DFT results

* amorphous InGaZnO_x (In/Ga/Zn molar ratio 2/3/1), Ga atom (bonded to 6 O; to 5 O without the defect; 2.44 Å from the defect) at interstitial H (charge -1; as a hydroxyl; nearest metals Ga at 2.3 Å, Ga at 2.4 Å, Ga at 2.5 Å, In at 2.5 Å and In at 2.8 Å): DFT (r2SCAN) (remark: such values missed their lab check; a learned potential made the glass; it may ionize in a larger cell; metals trap two of the electrons, and in HSE06 such forms are almost never as stable as charge +1) C_Q (e²qQ/h) of ⁷¹Ga 12.6 MHz, EFG tensor asymmetry 0.51
* Mo3Al8 (C2/m, #12), (011) surface orientation, in-plane transport direction orthogonal to [100], no grain boundaries, purely diffuse surface scattering: r²SCAN + a Boltzmann size-effect model (remark: not checked against measurements; its bulk resistivity comes from a calculation that missed its lab check; it has a gap in HSE06, so may be no metal) 295 K resistivity of a square nanowire, 5 nm × 5 nm cross-section 1150 μΩ cm, 295 K resistivity of a square nanowire, 10 nm × 10 nm cross-section 700 μΩ cm, 295 K resistivity of a square nanowire, 20 nm × 20 nm cross-section 461 μΩ cm
* a Si dangling bond (backed by three N) near the interface of Si3N4 on the polar faces of GaN, 5.1 Å into the amorphous Si3N4 from interface 2, the N face, (000-1), of GaN against Si3N4, total charge 0, reaction: Si-H + HF → Si-F + H2: HISS + transition-state theory with a kT/h prefactor (remark: one path at one site in one model; not checked against measurements) base-10 logarithm of the zero-point-corrected forward rate in s⁻¹ at 125 °C -9.3, base-10 logarithm of the zero-point-corrected forward rate in s⁻¹ at 400 °C 0.0, base-10 logarithm of the reverse rate constant (s⁻¹) including zero-point energy at 125 °C 3.3, base-10 logarithm of the reverse rate constant (s⁻¹) including zero-point energy at 400 °C 7.5
* native oxide of molybdenum, modeled as amorphous MoO3 with 4.1 OH per nm², reaction O-H* + HfCl4 → O-HfCl3* + HCl at a full inhibitor layer of (dimethylamino)trimethylsilane (bound by SiMe3(NMe2) + H* → SiC3H9* + C2H7N; 2.7 per nm²), 1.46 nm² of surface per supercell: optB88-vdW//r²SCAN+rVV10 (remark: not checked against measurements; a surface atom is drawn up, over an unknown barrier; one patch of a glass that a learned potential made) overall energy change of reaction from isolated reactants to isolated products 0.17 eV
* gaseous [ScPh3]2: PBE0-D3(BJ) dipole moment μ 0.99 D, E_HOMO -6.58 eV, calculated frontier orbital energy gap 4.42 eV, zero-point energy (ZPE) 1420.7 kJ/mol, standard absolute molar entropy, 298 K 915 J/(mol K), harmonic wavenumber of the most intense infrared absorption 721 cm-1
* Si2N2O (Cmc21, #36), zinc-for-silicon substitution, total magnetic moment 2 μB for q = 0 and 1 μB for q = -1, metastable configuration at q = -1: hybrid DFT (HSE06) (remark: such values missed their lab check) reorganization energy in charge state 0, from the optimized geometry of charge state -1 0.80 eV, Huang–Rhys S of the final charge state 0 after a vertical transition at the geometry of charge state -1 13, effective phonon energy ħΩ in charge state 0, along the 0/-1 configuration coordinate 50 meV, reorganization energy in charge state -1, from the optimized geometry of charge state 0 0.85 eV, Huang–Rhys S of the final charge state -1 after a vertical transition at the geometry of charge state 0 13, effective phonon energy ħΩ in charge state -1, along the 0/-1 configuration coordinate 57 meV
* gas-phase reaction HfCpCl3 + SiF(OH)(OSiH3)2 → Hf(OSiF(OSiH3)2)Cl3 + CpH, second reactant: a molecular model of a silanol beside a fluoride; surface modeled: silica: transition-state theory with Eckart tunneling on PW6B95-D3(BJ)//ωB97X-D3(BJ) (remark: not checked against measurements; another of the model's groups binds in the highest saddle, which may lie too low) log₁₀ of the second-order rate constant (cm³ molecule⁻¹ s⁻¹) in the infinite-pressure limit at 100 °C -25.6, log₁₀ of the second-order rate constant (cm³ molecule⁻¹ s⁻¹) in the infinite-pressure limit at 200 °C -24.1, log₁₀ of the second-order rate constant (cm³ molecule⁻¹ s⁻¹) in the infinite-pressure limit at 300 °C -23.1, log₁₀ of the second-order rate constant (cm³ molecule⁻¹ s⁻¹) in the infinite-pressure limit at 400 °C -22.3
* clean a-InGaZnO4 slab, surface In atom (bonded to 4 O, and to Cl of the adsorbate; 1.2 Å below the adsorbate-free surface's top heavy atom) beside intact adsorbed ZrCl4, surface coverage 0.86 nm⁻²: PBEsol ΔSCF on r²SCAN+rVV10 geometries (remark: its lab check passed, but had no case like this; one small patch, and a learned potential made the glass; its calibration, in a metal, may not carry over) In 3d5/2 XPS peak position on a binding-energy scale zeroed at the adsorbate-free surface's vacuum level and calibrated with one measured line 450.48 eV
* an O vacancy with added 2 F near the interface of amorphous HfO2 on amorphous In2O3, 5.4 Å into the amorphous HfO2 from interface 1: hybrid DFT (HSE06) (remark: one site in one model; a nearby site is lower; a lower state of another sort isn't counted; a lower structure may be missing; not checked against measurements) passivation reaction energy referenced to F2 molecules, with the Fermi level at mid-gap of amorphous In2O3 (negative = exothermic) -5.53 eV, ΔE_rxn for passivation from 2 HF releasing H2 (exothermic negative), at mid-gap E_F of amorphous In2O3 0.28 eV
* reaction [GaCl2(H2O)4]⁺ ⇌ [GaCl2(OH)(H2O)2] + H2O + H⁺ in aqueous solution: DLPNO-CCSD(T)/CBS//B3LYP-D4 plus ωB97M-V/SMD solvation with no outer waters and a literature proton hydration energy (remark: the same calculation in ωB97M-V/SMD missed its lab check; the method's mean absolute error on like measurements is 4.4 log units) pKa value at 25 °C -2.5
* SiBr2I2 adsorbate on the silicon-terminated (112) face of tetragonal-phase WSi2: optB88-vdW//rev-vdW-DF2 (remark: the same calculation in rev-vdW-DF2 missed its lab check on binding energies; an adsorbate has partly split; a pose with a barely broken bond is lower; some starts fell apart, so it may be short-lived) Gibbs free energy change on adsorption (harmonic) at 200 °C and 10 Pa -0.07 eV, Gibbs free energy change on adsorption (harmonic) at 300 °C and 10 Pa 0.19 eV, Gibbs free energy change on adsorption (harmonic) at 400 °C and 10 Pa 0.44 eV
* the aqueous cleavage of the Ti-N bond of Ti(OH)3-NH2 (a cluster model of the oxidised surface of a nitride of Ti) by HF2⁻, 3 further explicit waters, etchant at 1 mol/L, a path on which the metal first binds the new group: PBE0-D3(BJ)/SMD//B3LYP-D4 (remark: this method missed its lab check; includes the metal's uptake of water; the metal may hold too few waters) G_rel of the reactant complex (RC) at 25 °C, with the infinitely separated reactants set to zero 6.8 kJ/mol, Gibbs free energy of the first transition state (Ti-F bond formation) relative to the separated reactants at 25 °C 14.0 kJ/mol, G_rel of the 1st intermediate (intact bond, new metal-bound group other than H2O, T = 25 °C, referenced to separated reactants) -32.0 kJ/mol, ΔG(separated reactants → transition state 2) for forming the Ti–F bond at 25 °C -10.2 kJ/mol, second-intermediate free energy referenced to the free reactants (bond not yet broken, entering group other than water bonded to the metal, 25 °C) -58.3 kJ/mol, Gibbs energy ΔG of the Ti–N bond-breaking transition state TS3 at 25 °C referenced to infinitely separated reactants -30.8 kJ/mol
* aqueous conversion of [Ta(C3H2O4)(C3H3O4)(OH)2(H2O)] (distorted octahedral, singlet, ligand bound by 3 carboxyl O, protonated at carboxyl O) to [Ta(C3H2O4)(C3H3O4)(OH)2] (octahedral, singlet, ligand bound by 4 carboxyl O, protonated at carboxyl O), balanced by liquid water; ligand, in any protonation state: malonate: ωB97M-V/SMD//B3LYP-D4 with no outer waters (remark: not checked against measurements) standard ΔG at 25 °C -13.2 kJ/mol
* Ni/Si-terminated NiSi(111) with one Si atom in the outermost plane replaced by As, indexed with b < a < c: rev-vdW-DF2 z(As) − z(top atoms of clean surface) 0.28 angstrom, shift of As from its lattice site 0.30 angstrom, As–Ni NN distance 2.39 angstrom, As–Si NN distance 2.65 angstrom, Bader effective charge of As -0.06 e, Δr_max (host atoms) 0.05 angstrom
* an isolated pair of neutral O and Ga atoms, lowest electronic state found, relative to the separate atoms: scalar-relativistic Hartree-Fock (remark: not checked against measurements) interatomic potential energy U(r) at r = 0.125 Å 11732.2 eV, interatomic potential energy U(r) at r = 0.15 Å 8437.7 eV, interatomic potential energy U(r) at r = 0.2 Å 4790.5 eV, interatomic potential energy U(r) at r = 0.25 Å 3012.4 eV, interatomic potential energy U(r) at r = 0.3 Å 2043.0 eV, interatomic potential energy U(r) at r = 0.35 Å 1393.1 eV
* interstitial O2 in an amorphous In–Ga–Zn oxide with atomic ratio In:Ga:Zn = 1:3:2, void-adjacent site where it sits as triplet O2 in charge state 0, neither O bonded to a metal: DFT (r2SCAN) (remark: a learned potential made the glass; not checked against measurements, and a related check on crystals missed; one site in one model) effective correlation energy U -0.55 eV
* gas-phase dissociative electron attachment e⁻ + SiH3(OSiMe3) → SiH3 + OSiMe3⁻: CCSD(T)//ωB97X-D3(BJ) (remark: not checked against measurements) thermodynamic threshold energy at 0 K 2.51 eV
* the reaction SiClN(CH3)2* → SiN(CH3)2* + Cl* on Si-terminated hexagonal MoSi2(10-11): rev-vdW-DF2 Si-Cl separation at the saddle point for the dissociating bond 2.43 angstrom, ν‡ (magnitude of the imaginary frequency, fixed slab) 83 cm-1, Q_ads^TS (Bader, net) -0.33 e, zero-point energy correction to the forward activation energy -0.05 eV
* β-Si3N4(0001) with 6.0 OH and 6.0 NH per nm², etch step (*N)2(*NH)Si(OH) + HF(g) → (*N)2SiF(OH)···*NH2 (HF adding across the Si-N back bond (to *NH), with a neighbouring group of the surface as the proton's relay), 1.50 nm² cell: r²SCAN+rVV10 (remark: the surface is metastable, as it has a lower form) d(Si–F) of the new bond in the product 1.75 angstrom, d(O–H) of the new bond in the product 0.96 angstrom, d(N–H) of the new bond in the product 1.03 angstrom
* Al(acac)I2 adsorbed on Al/Sc-terminated Al3Sc(111), acac: acetylacetonate: r²SCAN+rVV10//rev-vdW-DF2 (remark: the same calculation in rev-vdW-DF2 missed its lab check on binding energies) Gibbs free energy change on adsorption (harmonic) at 200 °C and 10 Pa -0.78 eV, Gibbs free energy change on adsorption (harmonic) at 300 °C and 10 Pa -0.47 eV, Gibbs free energy change on adsorption (harmonic) at 400 °C and 10 Pa -0.15 eV
* HfO2 (Pca21, #29), titanium in an interstitial position: r²SCAN with HSE06 band edges (remark: a lower state may be missing) upper limit of the stable charge-state range 4 e, minimum stable charge state -2 e
* β-Ga2O3, silicon-for-gallium substitution paired with hydrogen in an interstitial position, charge 0, at a 4-fold site of Ga, C1 symmetry, local vibrational mode: the highest of 5, mainly a stretch of Si-H: RPBE at r²SCAN's lattice (remark: rough, as the stretch pulls hard on its neighbours) harmonic vibrational frequency 1916 cm-1
* Zr2Si (I4/mcm), off-center Cl on Zr's site: RPBE + defect scattering theory (remark: not checked against measurements) orientationally averaged specific residual resistivity (dilute limit) 61.7 μΩ cm per at.%
* unsupported (011) nanosheet comprising 5 cationic layers of orthorhombic Pbcn-ZrO2, hkl relative to a 5.0 Å × 5.6 Å × 5.2 Å cell, unpassivated: HSE06 on r²SCAN+rVV10 geometries (remark: not checked against measurements; the Pbcn crystal isn't quite a minimum; it may have no barrier to the lower form; only metastable; the k-mesh can miss a band edge) ionisation potential averaged over the two faces 7.33 eV, mean electron affinity of the two faces 1.74 eV, calculated band gap (counting any surface states) 5.59 eV
* CoF2 (P42/mnm): r²SCAN+rVV10//rev-vdW-DF2 (remark: open d shells are described poorly without a U; only collinear orders in a small cell were searched) net moment m per formula unit 0.00 Bohr magnetons, maximum local magnetic moment 2.71 Bohr magnetons; vs experiment: ordered moment 2.57 μB (rutile, powder, for Co, neutron diffraction)
* clean Mo(110), reaction AcOH → C2H3O2* + H* (by C-H scission; AcOH = acetic acid), at a gas pressure of 10 Pa, in a 1.12 nm² simulation cell: transition-state theory on optB88-vdW//r²SCAN+rVV10 (remark: r2SCAN+rVV10 missed its lab check on sticking probabilities; assumes that the H is carried off; the adsorbed molecule has a nearly broken bond; with estimated vibrations) log10(r_net / s⁻¹) per site at 150 °C, competing reactions neglected 4.4, log10(r_net / s⁻¹) per site at 250 °C, competing reactions neglected 4.5, log10(r_net / s⁻¹) per site at 350 °C, competing reactions neglected 4.4, log10(r_net / s⁻¹) per site at 450 °C, competing reactions neglected 4.4
* HfZrO4 (Pc), vacancy of O next to interstitial H, polar orthorhombic phase, Hf and Zr in alternate (001) planes, charge -2, spin 1/2, on the O site with 1 Hf and 2 Zr at a mean 2.11 Å, about C1 symmetry, nucleus: Zr with 1 H at 2.10 Å and 6 O at 2.10 to 2.75 Å, 3.17 Å from the atom with the most spin: PBEsol on HSE06 geometries (remark: hardly checked against measurements for such a metal; much of the isotropic part may be the PAW potential's error; the isotropic part is numerically unsure by about 3 MHz; the orbital term is left out, and may be large; the isotropic part lacks core polarization) ⁹¹Zr Fermi contact term A_iso -49.3 MHz
* aqueous cleavage of the Ga-O bond of Ga(OH)2(H2O)-OSn(OH)3 (a cluster model of an oxide of In, Ga, Zn or Sn, such as IGZO or ITO) by acid hydrolysis with H3O⁺, extra explicit H2O: 3, etchant: 1 mol/L, reaction type: hydrolysis: ωB97M-V/SMD//B3LYP-D4 (remark: this method missed its lab check; the metal has fewer neighbors than in many solids, so may react far more easily than its film; the metal may hold too few waters; ωB97M-V's barriers on metals are below measured ones; forms with a further bridge, which can be much lower, were left out) gas-phase electronic term ΔE‡_gas of the Gibbs energy of activation at 25 °C 38.8 kJ/mol, implicit solvation contribution to the free energy barrier at 25 °C 10.3 kJ/mol, ZPE contribution to ΔG‡ at 25 °C -0.3 kJ/mol, thermal enthalpy part of the Gibbs energy barrier at 25 °C -5.8 kJ/mol, −TΔS contribution to ΔG‡ at 25 °C 10.8 kJ/mol
* formation of H2O and SiH2F(OH) from SiH3F and H2O2 in aqueous solution, 1 mol dm⁻³ in pure water, undissociated forms, no explicit solvent: DLPNO-CCSD(T)/CBS//B3LYP-D4 plus ωB97M-V/SMD solvation (remark: checked against only a few measurements) G(products) − G(reactants) at 25 °C -455.1 kJ/mol
* a-GaZnO (Ga:Zn = 2:1), Zn atom (with a share of the trapped electrons; neighbours O at 1.94, 1.97 and 1.99 Å; nearest metal Ga at 2.49 Å; 2.74 Å from the defect) at interstitial H (charge -1; as a hydroxyl; nearest metals Ga at 2.5 Å, Ga at 2.5 Å, Zn at 2.6 Å, Zn at 2.7 Å and Ga at 3.1 Å): DFT (r2SCAN) (remark: a learned potential made the glass; metals trap two of the electrons, and in HSE06 such forms are almost never as stable as charge +1; includes a lasting rearrangement of the glass) Δn_s in the atomic sphere relative to the same atom without the defect 0.06
* Cl substituting for one Al atom at a depth of 2.1 Å in Al/Ru-terminated RuAl(110): r²SCAN+rVV10 on rescaled rev-vdW-DF2 geometries (remark: the same calculation in rev-vdW-DF2 missed its lab check on pure metals; the slab may have a lower magnetic state) substitutional formation energy E_f (μ_Cl from gaseous HCl minus 1/2 H2, μ_Al from bulk solid Al) 5.10 eV, energy of segregation from the corresponding site 4.2 Å deep to this site (negative if favorable) -0.14 eV
* isolated Cu adatom at an Co-alloyed A-type step edge on Cu(111) (Co in alternate edge sites): transition-state theory on PBEsol (remark: the same calculation in r2SCAN+rVV10 missed its lab check on barriers; the added element's arrangement is assumed; only a scale, as the barrier is under 3 kT) terrace hopping rate per path at 100 °C 1.8e+11 s⁻¹, terrace hopping rate per path at 250 °C 3.6e+11 s⁻¹, terrace hopping rate per path at 400 °C 5.2e+11 s⁻¹